DFT results

When thiospinel V2CuS4 is calculated with MS2, the mean atomic volume is 17.2 Å3/atom.
As measured, RbH3Se2O6 (P212121) has a = 5.899, b = 6.243, c = 17.909 Å (diffraction, on the paper's own axes). We ran revPBE on RbH3Se2O6 [P212121] and found that its lattice constant a is 6.342 Å, its b-axis length is 6.847 Å and its cell parameter along the c axis is 19.246 Å.
As measured, RbI (Fm-3m) has a highest zone-centre phonon of 76 cm⁻¹ (film, far-infrared transmission). When B1 RbI is calculated with PBE0 (remark: without LO-TO splitting), the highest-frequency Γ mode without LO–TO splitting is 68 cm^-1.
Experimentally, B6O (R-3m) has a shear modulus of 204 GPa and a Young's modulus of 484 GPa (polycrystal, 99% dense, pulse-echo ultrasound). We ran r²SCAN+rVV10 on B6O [R-3m] and found that its isotropic shear modulus is 219 GPa, its polycrystalline Young's modulus E is 503 GPa, its isotropic Poisson's ratio is 0.148, its elastic stiffness coefficient c11 is 618 GPa, its elastic stiffness coefficient c12 is 129 GPa and its elastic stiffness coefficient c13 is 49.6 GPa.
When γ-TiAl [P4/mmm] is calculated with vdW-DF-cx, the elastic stiffness coefficient c33 is 176 GPa, the elastic stiffness coefficient c44 is 118 GPa and the elastic stiffness coefficient c66 is 40.8 GPa.
Experiment gives KBr (Fm-3m) a zone-centre TO phonon of 113 cm⁻¹ (infrared reflectivity oscillator fit). We ran BEEF-vdW on rock-salt KBr and found that its long-wavelength transverse optical (TO) phonon frequency is 106 cm^-1.
Measurements on TaCaO2N (alloy, Pnma) find a band gap of 2.44 eV. We ran CAM-B3LYP on TaCaO2N [Pmc21] (on the r2SCAN structure) and found that its computed band-gap energy is 5.50 eV.
In the lab, ZnSiP2 (I-42d) shows a band gap of 2.07 eV (experimental pseudodirect gap quoted from Landolt-Börnstein). We ran HSE06+D3 on chalcopyrite ZnSiP2 [I-42d] and found that its computed band-gap energy is 1.92 eV.
When Ga3Co [P42/mnm] is calculated with r²SCAN, the spin moment per Co atom is 0.00 μ_B.
In the lab, CaSe (Fm-3m) shows a smallest direct gap of 4.9 eV (NaCl type, single crystal, 2 K, direct gap at X point). When rock-salt CaSe [Fm-3m] is calculated with r²SCAN+D3, the computed smallest direct gap is 3.43 eV.
When Tl4Ta2S11 [P-1] is calculated with r²SCANh, the computed smallest direct gap is 2.32 eV.
Experimentally, PbCsCl3 (Pm-3m) has a bulk modulus of 20.5 GPa (cubic perovskite, single crystal, 323 K, adiabatic, Hill average from single-crystal elastic constants, ultrasonic pulse). When cubic PbCsCl3 [Pm-3m] is calculated with BEEF-vdW, the bulk modulus is 22 GPa.
When FeAl [Pm-3m] is calculated with revPBE (remark: in its own antiferromagnetic order), the net spin moment is 0.00 μB per atom.
Measurements on Pt3Y (Pm-3m) find a volume of 16.84 Å³/atom (diffraction). We ran HSE06 on L12 Pt3Y and found that its mean atomic volume is 17.1 Å3/atom.
We ran rev-vdW-DF2 on spinel Cr2CdSe4 [Fd-3m] and found that its spin moment per Cr atom is 2.85 μ_B.
When alpha-GdC2 is calculated with rev-vdW-DF2, the mean atomic volume is 14.3 Å3/atom.
We ran RPBE on MnSiO3 clinopyroxene (remark: in its own antiferromagnetic order) and found that its net spin moment is 0.00 μB per atom.
When AlAgSe2 (I-42d) is measured, a = 5.968 Å. When chalcopyrite AlAgSe2 is calculated with PBE+D3, the lattice constant a is 5.958 Å and the cell parameter along the c axis is 10.916 Å.
As measured, IrAs2 (P21/c) has a volume of 17.34 Å³/atom (diffraction). We ran HSEsol on iridarsenite (IrAs2) [P21/c] and found that its mean atomic volume is 17.0 Å3/atom.
In the lab, FeCo2Si (Fm-3m) shows a formation enthalpy of -154 kJ/mol (powder, 298 K, high-temperature direct synthesis calorimetry). When Heusler FeCo2Si is calculated with RPBE, the formation energy per atom is -0.34 eV per atom.
We ran revPBE on AlSmO3 perovskite (remark: of the electrons alone, at long wavelengths) and found that its n is 2.08 and its optical birefringence is 0.0405.
When In2CdS4 (Fd-3m) is measured, a = 10.819 Å (spinel). When spinel In2CdS4 is calculated with r²SCANh, the lattice constant a is 10.889 Å.
When anglesite (PbSO4) [Pnma] is calculated with B3LYP, the computed smallest direct gap is 6.06 eV.
When Cu6Sn5 [C2/c] is calculated with rev-vdW-DF2, the elastic stiffness coefficient c33 is 129 GPa, the elastic stiffness coefficient c44 is 30.1 GPa and the elastic stiffness coefficient c66 is 35.7 GPa.
In experiments on Nb4Ba5O15 (P-3m1), the static permittivity is 40 (ceramic, microwave frequency). We ran r²SCANh on hexagonal perovskite Nb4Ba5O15 and found that its ε(0) is 71.1.
When PdMn [Pm-3m] is calculated with LAK, the formation energy per atom is -0.47 eV per atom.
When VCsO3 [Pbcm] is calculated with HSE06+D3, the formation energy per atom is -2.41 eV per atom.
In experiments on CuMg2 (Fddd), a = 5.29, c = 18.33 Å (on the paper's own axes). When CuMg2 [Fddd] is calculated with PBE, the lattice constant a is 5.280 Å, the b-axis length is 9.031 Å and the cell parameter along the c axis is 18.344 Å.
We ran r²SCANh on A15 AlNb3 and found that its net spin moment is 0.00 μB per atom.
Measurements on MnCuO2 (C2/m) find a = 5.592, b = 2.883, c = 5.892 Å (on the paper's own axes). We ran PBE on monoclinic MnCuO2 and found that its b-axis length is 2.882 Å, its cell parameter along the c axis is 5.917 Å and its interaxial angle β is 103.75 °.
As measured, Re (P63/mmc) has a bulk modulus of 364.6 GPa (hcp, 298 K). We ran vdW-DF2 on hcp Re [P63/mmc] and found that its bulk modulus is 307 GPa.
Measurements on BaClF (P4/nmm) find a bulk modulus of 45 GPa (powder, high-pressure X-ray diffraction). When matlockite-type BaClF [P4/nmm] is calculated with B3LYP, the bulk modulus is 41 GPa.